compound, symmetry, system, functional, remark, result, expt.
anti-CdCl2-type yttrium hypocarbide(101̄1), -, 6.1 Å film, DFT (PBEsol), -, work function 2.81 eV, "Y2C (R-3m): work function = 2.9 eV (polycrystal, photoelectron spectroscopy)"
Mo₅Pt₄(110), "I4/mmm, #139", 5.9 Å film, DFT (PBEsol), -, work function 4.55 eV, -
Li2Tl, Cmcm, "Ag substituting for Tl, 1 in 12", r2SCAN+SOC, -, substitution energy 0.52 eV, -
Sc₂PbZrO₆, "R3, #146", "neutral Zr vacancy, 70-atom cell, from the pure elements", HSE06 hybrid DFT, -, formation energy 12.48 eV, -
FePt₆, "Immm, #71", -, MS-PBEl, -, density of states within about 0.4 eV of the Fermi level 1.112 states/eV per atom; spin polarisation near the Fermi level -2.63 %; largest spin moment on one atom 3.273 μB, -
SnGe8C, R3m, -, SOGGA, doubtful: it includes the strain energy of another functional's geometry, formation energy 0.32 eV/atom, -
Fe₃Ir(0001), "R3̄m, #166", 3.4 Å film, HSE06 hybrid DFT, -, density of states within about 0.2 eV of the Fermi level 0.347 states/eV per atom; spin polarisation near the Fermi level -11.16 %; largest spin moment on one atom 3.321 μB, -
MgZnO2, Pmma, "(100) surface, 19.1 Å film", HSE06 hybrid DFT, -, electron affinity 2.02 eV, -